Calculated properties

* Cs2CrCl6 (space group Fm-3m): r2SCAN+U (remark: the magnetic order is undecided) net moment 0.22 μB per atom
* NaNbO2 (space group No. 187): DFT (r2SCAN) volume 10.9 Å³ per atom [experiment: NaNbO2 (P63/mmc): volume 11.01 Å³/atom (diffraction)]
* CsSnBr3 (caesium tin bromide) (space group No. 2): r2SCAN+rVV10 net moment 0.00 μB per atom
* CaAc2HfO6 (space group No. 146): hybrid DFT (HSE06) calculated band gap 5.72 eV
* K2PdI2Br4 (space group No. 8): DFT (r2SCAN) calculated band gap 0.73 eV
* Mo2CrB2 (space group No. 127): DFT (r2SCAN) shear modulus 201 GPa, Young's modulus 489 GPa
* SrCaZr2O6 (space group No. 11): DFT (r2SCAN) volume 13.4 Å³ per atom
* Li3CaMnN3 (space group No. 148): DFT (r2SCAN) net moment 0.00 μB per atom
* CuAu-ordered copper aluminium disulphide: r2SCAN+rVV10 density 3.54 g/cm³, energy above competing phases 12 meV/atom, cohesive energy 4.46 eV/atom [experiment: CuAlS2 (I-42d): density 3.45 g/cm³]
* LuSBr (space group No. 59): DFT (PBE) net moment 0.00 μB per atom
* Sr4Ni2V2O11 (space group No. 166): DFT (r2SCAN) volume 13.1 Å³ per atom
* NaAuO2 (sodium aurate) (space group No. 63): r2SCAN+rVV10 volume 14.2 Å³ per atom